DFT results

formula, space group, case, method, remark, result, experiment
monoclinic SrSiN₂(100), P2₁/c, -, the study of adsorption in HSE06+D4 (starting from r²SCAN's structures), -, "O* adsorption energy ΔE_ads (hybrid DFT, HSE06+D4) 1.36 eV; S* adsorption energy ΔE_ads (hybrid DFT, HSE06+D4) -0.69 eV; HSE06-D4 adsorption energy of O relative to that of S 2.056 eV", -
wolframite-type FeWO₄, -, -, r²SCAN+rVV10, -, maximum atomic magnetic moment μ_max 3.40 Bohr magnetons; saturation magnetisation μ_0M_s 0.00 T; ferromagnetic stabilization energy relative to the lowest competing magnetic order -8 meV per magnetic atom, "ordered moment = 4.75 μB (for Fe, at 30 K, by neutron diffraction, on a powder)"
orthorhombic BaUO₄, Pbcm, -, DFT-r2SCAN, without LO-TO splitting, highest optical phonon frequency at Γ 755 1/cm, -
monoclinic Cu₂Al₂Te₃Se, C2, -, a search for surface states (r²SCAN+rVV10), may differ on a face or cut of like energy, calculated in-gap extent of unoccupied surface states below the bulk CBM 0.35 eV; calculated extent of occupied surface states into the band gap 0.00 eV; calculated energy range of the band gap covered by surface states 0.35 eV, -
Mg2CdO3, P-3m1, -, r²SCAN+rVV10, -, V/N 10 Å^3/atom, -
monoclinic Ba₃MgSi₂O₈(310), C2/c, -, DFT-r2SCAN, -, surface energy σ 0.9 J m⁻², -
tetragonal Ba₃Hf₂O₇, I4/mmm, -, r²SCAN+rVV10, -, shear modulus 76 GPa; Young's modulus E 193 GPa, -
tetragonal Ni₂B, I4/mcm, -, DFT-r2SCAN, -, shear modulus 114 GPa; Young's modulus E 300 GPa, -
Ca2NiIrO6, P21/c, -, DFT-r2SCAN, -, density ρ 6.31 g/cm3; energy above the convex hull of competing phases -7 meV/atom; cohesion energy 5.25 eV per atom, -
tetragonal Sr₃Cu₂O₆, I4/mmm, -, DFT-r2SCAN, -, maximum atomic magnetic moment μ_max 0.68 Bohr magnetons; saturation magnetisation μ_0M_s 0.00 T; spin polarization ratio at the Fermi energy (absolute value) 0.00 %; ferromagnetic stabilization energy relative to the lowest competing magnetic order -39 meV per magnetic atom, -
beta-Bi₂O₃, -, -, DFT-HSE06, -, ΔHf -1.1 eV per atom, "Bi2O3 (monoclinic, P21/c): formation enthalpy = -574 kJ/mol (298 K)"
Y4Co4Ga, C2/m, (100) surface, DFT-r2SCAN, -, surface energy σ 1.0 J m⁻², -
tetragonal LiCrTiO₄, P4₃22, -, r²SCAN+U, -, ΔHf -2.8 eV per atom, -
tetragonal Gd₃Al₂, P4₂/mnm, -, DFT-r2SCAN, -, B0 59 GPa, -
triclinic Cu₂InAlSeS₃(100), P1, -, r²SCAN+rVV10, -, surface energy σ 0.7 J m⁻², -
CsGaS₂-mC16, -, -, r²SCAN+rVV10, -, CBM effective mass 0.81 m_0, -